HfZrO4 [R-3m] / MACE-MPA-0 (machine-learned potential) (remark: without LO-TO splitting) / top optical phonon 574 cm-1
FeCo₂Pt [No. 25], +0.8% axial strain in the [010] direction / LDA / computed band gap 0.00 eV
PtNi₃GeSi₃ [No. 6], +0.8% (001) biaxial strain / r2SCAN / density of states within about 0.2 eV of the Fermi level 0.295 states/eV per atom
monoclinic HfO2 [P21/c] / WC / hole mass (harmonic mean over directions) 2.232 m_e
Sn₂HfSiO₈ [No. 160], cell parameters taken from Sn₂GeSiO₈ / HSE06@PBE / computed smallest direct gap 5.014 eV
rock-salt LiBr [No. 225], under an applied pressure of 1.5 GPa / TPSS (remark: doubtful) / hole mass (harmonic mean over directions) 0.834 m_e
coesite (SiO₂) [No. 15], -3% (001) biaxial strain / Vashishta (force field) (remark: without LO-TO splitting) / top optical phonon 603 cm-1; vs experimental value: unstrained SiO2 (rutile (stishovite), P42/mnm): highest zone-centre phonon = 967 cm⁻¹ (Raman scattering)
HfZrMo₄ [No. 216] / PBE / volume 18.3 Å³/atom